inverse perovskite Lu3InN: calculated and measured properties

Lattice constant a: experiment: 4.672 Å (cubic) | calculated: DFT (r2SCAN) 4.656 Å; DFT (PBEsol) 4.617 Å; DFT (PBE) 4.681 Å
Volume: experiment: 20.39 Å³/atom (diffraction) | calculated: BEEF-vdW 20.8 Å³/atom; DFT (PBEsol) 19.7 Å³/atom; DFT (PBE) 20.56 Å³/atom; PET-OMat-S (machine-learned potential) 20.52 Å³/atom; DFT (r2SCAN) 20.19 Å³/atom; DFT-LDA 19.05 Å³/atom; CHGNet 0.3.0 (machine-learned potential) 20.6 Å³/atom; r²SCAN+rVV10 19.95 Å³/atom; hybrid DFT (HSE06) 20.53 Å³/atom; SevenNet-l3i5 (machine-learned potential) 20.58 Å³/atom; WC 19.76 Å³/atom; PET-OMAD-S (machine-learned potential) 19.9 Å³/atom; optB88-vdW 20.29 Å³/atom